Calculated properties

Task: estimate the r²SCAN result for trigonal Cu1 Ni1 Sb2(112̄0) [P3̄m1, trigonal] (6.1 Å slab).
Answer: workfunction 4.71 eV

In experiments on Cr1 N1 (Fm-3m), the volume is 8.92 Å³/atom (diffraction).
Q: What does GGA-PBE give for hexagonal Cr1 N1 [P6̄m2, hexagonal]?
A: The atomic volume is 8.1 Å³/atom.

Task: estimate the r²SCAN result for the (010) surface of CdSb [Pbca] (4.1 Å film).
Answer: VBM depth below vacuum 4.65 eV

Q: What does GGA-PBEsol give for trigonal ordered Ge₀.₅SiSn₀.₅C [P3m1, trigonal]?
A: The density of electronic states g(E) within roughly 0.2 eV on either side of the Fermi level is 0.137 states/eV per atom.

Q: What does GGA-PBEsol give for Ni_{Co} in ThCr2Si2-type ScCo₂Si₂ (sublattice concentration 1/10)?
A: The density of electronic states g(E) within roughly 0.4 eV on either side of the Fermi level is 0.578 states/eV per atom.

Task: estimate the optB88-vdW result for hexagonal Si3 Ti3 W2 [P6₃/mcm, hexagonal] (remark: doubtful: the average over energy may be far from the value at the Fermi level itself, and can even change the other way).
Answer: density of electronic states g(E) within roughly 0.4 eV on either side of the Fermi level 0.700 states/eV per atom

Task: estimate the LDA result for a 2D form of monoclinic ordered Sn₀.₅Ge₀.₅Sb₂Te₄ [C2/m, monoclinic] (layer count 1).
Answer: electron affinity 4.43 eV

Task: estimate the r²SCAN result for monoclinic Co1 Ge1 Ir1 Si1(100) [P2₁, monoclinic] (18.4 Å slab).
Answer: theoretical Eg 0.00 eV

Q: What does PW91 give for the (100) surface of Co2CSe [Pmn21] (4.2 Å film)?
A: The workfunction is 5.02 eV.

Q: What does rev-vdW-DF2 give for a 2D form of alpha-GeS (2L)?
A: The average nearest-neighbour interatomic distance is 2.437 Å, the thickness d from the bottommost to the topmost atom is 7.874 Å and the average layer-to-layer distance is 5.255 Å.

Q: What does HSE give for tetragonal ordered MgSn₀.₅Si₀.₅N₂(100) [I4̄, tetragonal] (11.8 Å slab)?
A: The theoretical Eg is 0.72 eV.

Q: What does MACE-MPA-0 (machine-learned potential) give for monoclinic Ga2 Ni3 Sb2 [C2/m, monoclinic]?
A: The compression modulus is 73 GPa.

Q: What does GGA-PBEsol give for orthorhombic Nb1 Si6 Ta2(001) [C222, orthorhombic] (13.1 Å slab)?
A: The density of electronic states g(E) within roughly 0.2 eV on either side of the Fermi level is 0.658 states/eV per atom.

Task: estimate the LDA result for monoclinic Fe1 S1 Te1(010) [P2₁/c, monoclinic] (8.9 Å slab) (remark: doubtful).
Answer: workfunction 4.89 eV

Q: What does GGA-PBEsol give for the (110) surface of W6Mo [C2/m] (13.0 Å film)?
A: The surface formation energy is 3.79 J/m².

Experimentally, undoped AlAs (zincblende, F-43m) has a band gap of 2.15 eV (298 K).
Q: What does r²SCAN0 give for Sn_{Al} in WZ AlAs (sublattice concentration 1/24)?
A: The theoretical largest gap near EF is 1.660 eV, the theoretical gap between the highest occupied and lowest unoccupied levels is 0.966 eV and the highest spin magnetic moment among all atomic sites is 0.117 Bohr magnetons.